Calculated properties

| Compound | Symmetry | Case | Theory | Remark | V/N [Å3/atom] | lab value |
|---|---|---|---|---|---|---|
| tetragonal SrCu2O2 | I41/amd, No. 141 | +1.5% uniaxial strain parallel to [110] | DFT (PBEsol) | - | 14.4 | - |
| rutile TiO2 | P42/mnm, No. 136 | - | DFT (r2SCAN) | - | 10.5 | volume = 10.41 Å³/atom (diffraction) |
| tetragonal BiSF | P4/nmm, No. 129 | - | PET-OMAD-S+D3(BJ) (machine-learned potential) | - | 17.1 | - |
| rhombohedral GeSe2 | R-3m, No. 166 | - | vdW-DF-cx | doubtful: it relaxed to a cell whose proportions differ from the given one's by over 8% | 22.4 | - |
| CF4 | C2/c | - | DFT-LDA | - | 10.9 | volume = 13.32 Å³/atom (diffraction) |
| hexagonal CaPdO3 | P63/mmc, No. 194 | 8 GPa | DFT (PBEsol) | - | 11.7 | - |
| triclinic Cu2Al2Se2TeS | P1, No. 1 | - | DFT (r2SCAN) | - | 22.1 | - |
| tetragonal Nb2Co2SiGe | P-4m2, No. 115 | -1.2% uniaxial strain parallel to [001] | DFT (r2SCAN) | - | 14.8 | - |
| monoclinic BaSr2Ca3O6 | C2, No. 5 | - | MACE-MPA-0 (machine-learned potential) | - | 20.0 | - |
| tetragonal Ti2CoAg | I4/mmm, No. 139 | - | PET-OMat-S (machine-learned potential) | - | 15.4 | - |
| rhombohedral HfV2CrC4 | R3m, No. 160 | - | DFT (PBEsol) | - | 9.4 | - |
| tetragonal Sc5Ag4Zn | P4/mmm, No. 123 | - | r2SCAN-L | - | 19.7 | - |
| monoclinic As2SeSBr2 | Pm, No. 6 | - | r2SCAN+D3(BJ) | - | 26.1 | - |
| tetragonal Ba3InO4F | I4/mcm, No. 140 | - | DFT (r2SCAN) | - | 18.1 | - |
| Mn4ZrFe5 | P4/mmm | at 6 GPa | PET-OMat-S (machine-learned potential) | - | 11.7 | - |
| monoclinic Ni7PdAl4 | Pm, No. 6 | - | DFT (r2SCAN) | - | 11.7 | - |
| trigonal InAlAs2 | P3m1, No. 156 | - | hybrid DFT (HSE06) | - | 25.5 | - |
| tetragonal MnAuZn6 | P4/mmm, No. 123 | magnetic ordering: ferromagnetic | DFT (PBEsol) | - | 13.9 | - |
| cubic TiMo3 | Fm-3m, No. 225 | - | EAM (force field) | - | 16.0 | - |
| MgVN2 | R-3m | spins ferromagnetic | DFT (r2SCAN) | doubtful | 9.2 | - |
| tetragonal CdHfF6 | P4/mmm, No. 123 | - | SevenNet-0+D3(BJ) (machine-learned potential) | - | 20.9 | - |
| alpha-NiMoO4 | - | - | hybrid DFT (HSE06) | - | 12.2 | - |
| CsCl-type PbS | - | 6 GPa | hybrid DFT (HSE06) | - | 21.9 | PbS (Fm-3m) at ambient pressure: volume = 25.91 Å³/atom (150 K, diffraction) |
| Sr2SiCN4 | C2/m | -1.6% biaxial strain in the (001) plane | DFT (PBEsol) | - | 17.8 | - |
| monoclinic Ti2CN | C2/m, No. 12 | +3% uniaxial strain parallel to [100] | GFN1-xTB (tight binding) | - | 9.7 | - |
| As2SO2 | C2 | +1.5% biaxial strain in the (001) plane | rev-vdW-DF2 | - | 19.6 | - |
| CsRb2MnO4 | I-4 | - | hybrid DFT (HSE06) | - | 23.6 | - |
| cubic BiTe | Fm-3m, No. 225 | (001) biaxial strain, ε = +1.5% | DFT (r2SCAN) | - | 34.7 | unstrained BiTe (Fm-3m): volume = 33.85 Å³/atom (diffraction) |
| Mn2Cu9Sb | P4/mmm | - | DFT (PBEsol) | - | 12.7 | - |
| cubic CuIn3 | Pm-3m, No. 221 | - | DFT (PBEsol) | - | 21.0 | - |
| ZrRuIr2 | P4/mmm | - | SCAN | - | 15.0 | - |
| CsAlS2 | Immm | at 8 GPa | DFT-LDA | - | 22.4 | - |